Computed values

DFT-PBE gives Co5Cu (Cm) a volume of 11.0 Å³/atom. DFT-PBE gives MnP-type PdSi (Pnma) a volume of 15.1 Å³/atom. Experiment gives it a volume of 14.51 Å³/atom (diffraction). PBE+D3(BJ) gives GeSSe (P21/m) a volume of 20.7 Å³/atom. DFT-PBE predicts that Fe2GeSi (P21) has a volume of 12.0 Å³/atom. MACE-MPA-0 (machine-learned potential) gives SrCaHfSnO6 (I-4) a volume of 13.4 Å³/atom. DFT-PBE gives SnF2 (P41212) a volume of 19.7 Å³/atom. Experimentally, SnF2 (P212121) has a volume of 18.11 Å³/atom (diffraction). PW91 gives gold sesquioxide (Fdd2) a volume of 13.8 Å³/atom. In experiments on it, the volume is 12.95 Å³/atom (diffraction). DFT-r2SCAN predicts that CrTiHfN3 (Imm2) has a volume of 10.2 Å³/atom. DFT-r2SCAN gives NbWHfTiO8 (Pm) a volume of 11.5 Å³/atom. DFT-PBEsol predicts that Pt2GeSi (P21) has a volume of 15.5 Å³/atom. AM05 predicts that HfZr (P-6m2) has a volume of 22.1 Å³/atom. MACE-MPA-0 (machine-learned potential) predicts that Ba2CuO3 (Immm) has a volume of 17.5 Å³/atom.